## Al6As5Sb [C222], neutral Al_i, 24-atom supercell, elemental reference states
SCAN+rVV10 results
E_form: 3.32 eV

## Al2Fe3Si3 [P-1], Ga_Al (15-fold site), site fraction 1/8
HSE06 results
calculated widest DOS gap near the Fermi level E_F: 1.059 eV
calculated highest occupied to lowest unoccupied eigenvalue gap: 1.059 eV
measured: undoped Al2Fe3Si3 (P-1): band gap = 0.18 eV (polycrystal, Arrhenius plot of resistivity)

## Rb2PdH4 [I4/mmm], (100) surface, 9.0 Å film
SOGGA results
remark: doubtful: it includes the strain energy of another functional's geometry
surface formation energy: 0.22 J m-2

## ε-FeSi [P213], Ag substituting for Fe, 1 in 32
optPBE-vdW results
M_tot per cell: 2.988 μ_B
highest spin magnetic moment among all atomic sites: 0.366 μ_B

## Ba2AuP [R-3m], (11-20) surface, 9.3 Å film
HSE06 results
calculated minimum direct band gap: 1.147 eV

## Ti4NiAl7 [Immm], neutral Al vacancy (next to 6 Al, 2 Ni and 4 Ti), 36-atom cell
PBEsol results
DOS within ~0.4 eV of E_F: 0.651 states/eV per atom

## Ta3Nb5 [Im-3m]
LDA results
DOS within ~0.4 eV of E_F: 1.426 states/eV per atom

## Pt4YGe [Pmma], (001) facet, 20.5 Å thick layer
HISS results
DOS within ~0.2 eV of E_F: 0.246 states/eV per atom

## Janus SnSSe [P3m1], sheet, 1 layer
r²SCAN+D3(BJ) results
remark: doubtful
valence band maximum below the vacuum level: 6.65 eV

## Mg14CuBi [P-6m2], Al substituting for Mg (next to 12 Mg), 7.14% Al
r²SCAN+D3(BJ) results
DOS within ~0.4 eV of E_F: 0.362 states/eV per atom

## ordered Mg0.25Cd0.25Zn0.5Te [P3m1]
PBEsol results
elastic stiffness constant C13: 27.61 GPa
elastic stiffness constant C33: 82.71 GPa
elastic stiffness constant C44: 12.45 GPa
Poisson's ratio from the Hill-averaged bulk and shear moduli: 0.334
longitudinal wave velocity of the polycrystalline aggregate: 3.505 km s⁻¹
aggregate shear-wave velocity V_S: 1.749 km s⁻¹

## YScZnIn [F-43m], (110) surface, 5.0 Å film
PBEsol results
DOS within ~0.2 eV of E_F: 1.417 states/eV per atom

## L12 NbRu3 [Pm-3m], (311) surface, 7.0 Å film
LDA results
calculated energy gap: 0.00 eV
measured: bulk NbRu3 (phase not stated): band gap = 0 eV (a metal, no gap)

## AgCuMg2K2Se4 [P-1]
LDA results
remark: doubtful: it includes the strain energy of another functional's geometry
formation energy referenced to the P2/c phases of KMgCuSe2 and KMgAgSe2: -0.918 meV per atom

## Co3Ti2Sc [P4/mmm]
r²SCAN+rVV10 results
DOS within ~0.2 eV of E_F: 0.391 states/eV per atom
spin polarization near E_F: 69.52 %
highest spin magnetic moment among all atomic sites: 1.333 μ_B

## UOSe [P4/nmm]
MS-B86bl results
highest spin magnetic moment among all atomic sites: 2.043 μ_B
measured: ordered moment = 2.21 μB (for U, neutron diffraction)